{"compound": "orthorhombic tridymite (SiO₂)", "space_group": "C222₁, No. 20", "system": "(100) biaxial strain, ε = +2%", "method": "HISS", "calculated lowest direct bandgap [eV]": 8.213, "expt.": "unstrained SiO2 (P42/mnm): optical gap = 8.75 eV (single crystal, 290 K, optical absorption threshold)"}
{"compound": "Ti2MnVPt4", "space_group": "Cmmm", "method": "SevenNet-l3i5 (machine-learned potential)", "arithmetic mean of the Voigt and Reuss shear moduli [GPa]": 63.16, "Young's modulus (Voigt–Reuss–Hill average) [GPa]": 169.8, "Voigt-Reuss-Hill Poisson ratio ν_VRH": 0.344, "longitudinal acoustic velocity (polycrystalline average) [km s⁻¹]": 4.429, "polycrystalline transverse sound velocity [km s⁻¹]": 2.160, "Debye temperature ΘD from the average sound velocity [K]": 292.6}
{"compound": "Al3PAsSb", "space_group": "P3m1", "system": "+2.4% biaxial strain in the (11-20) plane", "method": "HSE06", "calculated band-gap energy [eV]": 0.94}
{"compound": "F6 Hg1 Li1 Na1", "space_group": "P312, No. 149", "method": "HSEsol", "cell volume per atom [Å³/atom]": 13.2}
{"compound": "Ni1 Ti2 V3", "space_group": "R3̄m, No. 166", "method": "LDA", "cell volume per atom [Å³/atom]": 13.4}
{"compound": "H1 I1 S1 Sr1", "space_group": "P6₃mc, No. 186", "system": "lattice fixed to that of SrHSBr", "method": "PET-OMat-S (machine-learned potential)", "remark": "without LO-TO splitting", "highest-frequency Γ mode without LO–TO splitting [cm^-1]": 2617}
{"compound": "Co3 In1 N1", "space_group": "Pm3̄m, No. 221", "method": "PBEsol", "cell volume per atom [Å³/atom]": 10.9}
{"compound": "NbTaC2", "space_group": "R-3m", "method": "r2SCAN-L", "density of states N(E) averaged over approximately EF ± 0.2 eV [states/eV per atom]": 0.350, "average Fermi velocity [10⁵ m/s]": 7.176}
{"compound": "Mo3 Se7 Ta1 Te1", "space_group": "P3m1, No. 156", "system": "at 1.5 gigapascals", "method": "BEEF-vdW", "density of states N(E) averaged over approximately EF ± 0.4 eV [states/eV per atom]": 0.269}
{"compound": "Ba1 O6 V2", "space_group": "C2/m, No. 12", "method": "PBEsol", "frequency of the lowest Γ-point optical mode (negative values denote imaginary frequencies) [cm^-1]": 68.54}
{"compound": "ordered Sn₀.₃Si₀.₇", "space_group": "I4̄m2, No. 119", "system": "at 0.5 gigapascals", "method": "PBEsol", "remark": "without LO-TO splitting", "highest-frequency Γ mode without LO–TO splitting [cm^-1]": 465}
{"compound": "Pb2MnI6", "space_group": "P-31m", "method": "HISS", "largest atomic spin magnetic moment [μB]": 4.753}
{"compound": "CrVO4-type InVO₄", "method": "PET-OMat-S+D3(BJ) (machine-learned potential)", "cell volume per atom [Å³/atom]": 14.0, "expt.": "volume = 13.53 Å³/atom (diffraction)"}
{"compound": "Co2 Fe3", "space_group": "Fmmm, No. 69", "method": "vdW-DF-cx", "calculated band-gap energy [eV]": 0.00}
{"compound": "Zr2AuCd", "space_group": "P4mm", "method": "SevenNet-0 (machine-learned potential)", "arithmetic mean of the Voigt and Reuss shear moduli [GPa]": 21.12, "Young's modulus (Voigt–Reuss–Hill average) [GPa]": 58.99, "elastic tensor component C11 [GPa]": 103.8, "elastic tensor component C12 [GPa]": 82.27, "elastic tensor component C13 [GPa]": 89.90, "elastic tensor component C33 [GPa]": 142.0}
{"compound": "Al1 Sr1", "space_group": "P6₃/mmc, No. 194", "method": "PBEsol+D3(BJ)", "remark": "doubtful", "density of states N(E) averaged over approximately EF ± 0.2 eV [states/eV per atom]": 0.631}